rock-salt NaBr in Fm-3m, cubic, (110) surface plane, 8.5 Å film
functional: hybrid DFT (HSE06)
ionization energy: 6.95 eV

MgTa2O6 in P4_2/mnm, tetragonal, (001) surface plane, 18.4 Å film
functional: DFT (PBEsol)
ionization energy: 7.45 eV

Ga3As2Sb in Imm2, orthorhombic, (100) surface plane, 4.1 Å film
functional: PBE0@PBE
ionization energy: 5.80 eV

SnSb2Se2Te2 in R3m, rhombohedral, sheet, 1 layer
functional: PBE+D3(BJ)
remark: doubtful
ionization energy: 5.05 eV

ZnTe in F-43m, cubic, (110) surface plane, 10.9 Å film
functional: DFT (LDA)
ionization energy: 5.29 eV
experiment: ionisation energy = 5.76 eV ((110) face)

YSc2AlN4 in R3m, rhombohedral, (11-20) surface plane, 7.9 Å film
functional: DFT (LDA)
ionization energy: 3.48 eV

MnBi2Se2Te2 in R-3m, rhombohedral, sheet, 2 layers
functional: DFT (PBE)
ionization energy: 5.02 eV

In2GaAs3 in P3m1, trigonal, (11-20) surface plane, 6.3 Å film
functional: DFT (r2SCAN)
ionization energy: 5.16 eV

Sn2SSe3 in P21/m, sheet, 1 layer
functional: DFT (r2SCAN)
remark: doubtful
ionization energy: 6.47 eV

Tl2CdGeTe4 in I-42m, tetragonal, (100) surface plane, 4.2 Å film
functional: DFT (r2SCAN)
ionization energy: 5.32 eV

Bi2Sb2Te5Se, sheet
functional: hybrid DFT (HSE06)
remark: doubtful
ionization energy: 5.71 eV

SnPtSe4 in C2/m, sheet, 3 layers
functional: r²SCAN+D3(BJ)-ATM
ionization energy: 5.67 eV

InGa2As3 in Imm2, orthorhombic, (010) surface plane, 12.5 Å film
functional: DFT (PBE)
ionization energy: 4.91 eV

PbSe in Cmcm, orthorhombic, sheet, 2 layers
functional: HSE06@PBE
ionization energy: 4.79 eV

ordered MoS1.5Se0.5 in Pmn2_1, orthorhombic, sheet, 2 layers
functional: HSE06@PBE
remark: doubtful
ionization energy: 5.87 eV

ordered In0.5Al0.5P0.5Sb0.5 in R3m, rhombohedral, (11-20) surface plane, 8.4 Å film
functional: DFT (PBE)
ionization energy: 4.89 eV